Computed values

1. Cd3Be3SSe5 (space group P3m1, no. 156), -4.5% isotropic strain within the (0001) plane: DFT-PBE calculated minimum vertical band gap 0.367 eV
2. Sr3HfTi2O9 (space group P4/mmm, no. 123), +1.6% isotropic strain within the (110) plane: hybrid DFT (HSE06) calculated minimum vertical band gap 3.511 eV
3. orthorhombic tridymite (SiO2) (space group C222_1, no. 20), +2% uniaxial deformation along [001]: DFT-PBE calculated minimum vertical band gap 5.548 eV; vs measured: unstrained SiO2 (P42/mnm): optical gap 8.75 eV (single crystal, 290 K, optical absorption threshold)
4. SnSi2C3 (space group P6_3mc, no. 186): DFT-PBEsol calculated minimum vertical band gap 2.383 eV
5. ordered MgS0.5Te0.5 (space group P3m1, no. 156), +1% isotropic strain within the (0001) plane: HSEsol calculated minimum vertical band gap 2.427 eV
6. H4ScNF4 (space group I4/mcm, no. 140), external pressure of 4 GPa: hybrid DFT (HSE06) calculated minimum vertical band gap 8.355 eV
7. Pb2TiSnO6 (space group P4/mmm), on the lattice of Ca2TiSnO6: mBJ calculated minimum vertical band gap 2.392 eV
8. ordered W0.75Mo0.25Te2 (space group Imm2, no. 44): DFT-PBE calculated minimum vertical band gap 0.920 eV